Simulation summary

The (111) surface of Rh₃Ir (Pm3̄m) (8.8 Å film) was studied in HSE12s, where its calculated band gap equals 0.0 eV.

Within HISS, the (110) surface of Cd₂Rb₂SSe₂ (C2/m) (12.2 Å film) is found to have a calculated band gap of 2.9 eV.

Within WC, Sr₃SSe₂ (P3̄m1) is found to have a calculated band gap of 2.2 eV.

Within HISS, the (110) surface of YScIrNi (F-43m) (9.2 Å film) is found to have a calculated band gap of 0.0 eV.

Ga₂InPSb₂ (Cm) was studied in SCAN+rVV10, where its calculated band gap equals 0.0 eV.

The (100) surface of MnCd₄S₄Se (I4̄) (9.2 Å film) was studied in PBEsol, where its calculated band gap equals 0.8 eV.

The (100) surface of VNb₅ (C2/m) (9.7 Å film) was studied in r2SCAN+SOC, where its calculated band gap equals 0.0 eV.

Within HISS+SOC, a thin (100)-oriented layer of AlAu₆Pd₂ (about 14 Å thick (on the ordered crystal's own axes), with Cu for the outermost Au) is found to have a calculated band gap of 0.0 eV.

The (110) surface of BiTl₅Te₄ (C2/m) (8.8 Å film) was studied in r2SCAN, where its calculated band gap equals 1.2 eV.

The (11-20) surface of Li4ZnN2 (R-3m) (5.4 Å film) was studied in HSEsol, where its calculated band gap equals 2.0 eV.

The (100) surface of Ni2HfGe2 (I4/mmm) (7.6 Å film) was studied in HSE06, where its calculated band gap equals 0.0 eV.

Within HISS+SOC, the (112̄0) surface of PdBaP (P6₃/mmc) (10.4 Å film) is found to have a calculated band gap of 0.0 eV.

Cd3HgMg4S2Se6 (Cm) was studied in HSE06, where its calculated band gap equals 1.8 eV.

The (100) surface of HfTi2Ga2 (P4/mbm) (10.8 Å film) was studied in HSE06, where its calculated band gap equals 0.0 eV.

The (11-20) surface of FePd3 (R-3m) (5.4 Å film) was studied in LDA, where its calculated band gap equals 0.0 eV. In the lab, bulk FePd3 (Pm-3m) shows a band gap of 0 eV (a metal, no gap).

Within HSE03, the (010) surface of In₃AsS₃ (Cm) (4.0 Å film) is found to have a calculated band gap of 2.1 eV.

Within TM, the (100) surface of Cd₅S₄Te (I4̄m2) (8.5 Å film) is found to have a calculated band gap of 1.2 eV. Experimentally, CdS0.8Te0.2 (alloy) has an optical gap of 2.0 eV (film, direct allowed transition, Tauc plot).

Within rev-vdW-DF2, the (101) surface of Pd4Ag3 (I4/mmm) (8.3 Å film) is found to have a calculated band gap of 0.0 eV.

Within PBEsol, the (110) surface of Sn₃RhCa₃ (C2/m) (8.4 Å film) is found to have a calculated band gap of 0.0 eV.

CdSbI (P2₁/m) was studied in rVV10, where its calculated band gap equals 0.0 eV.

Within sX-LDA, the (110) surface of LiMgN (F-43m) (5.3 Å film) is found to have a calculated band gap of 1.2 eV. In experiments on bulk LiMgN (alloy, Fm-3m), the band gap is 3.3 eV.

Within PBEsol, the (110) surface of Mn2FeGe (F-43m) (8.0 Å film) (remark: doubtful) is found to have a calculated band gap of 0.0 eV.

Within PBEsol, Cd₂Na₂PSb (Cm) is found to have a calculated band gap of 0.0 eV.

Within N12, Ni₇Ge₂Si (I4/mmm) is found to have a calculated band gap of 0.0 eV.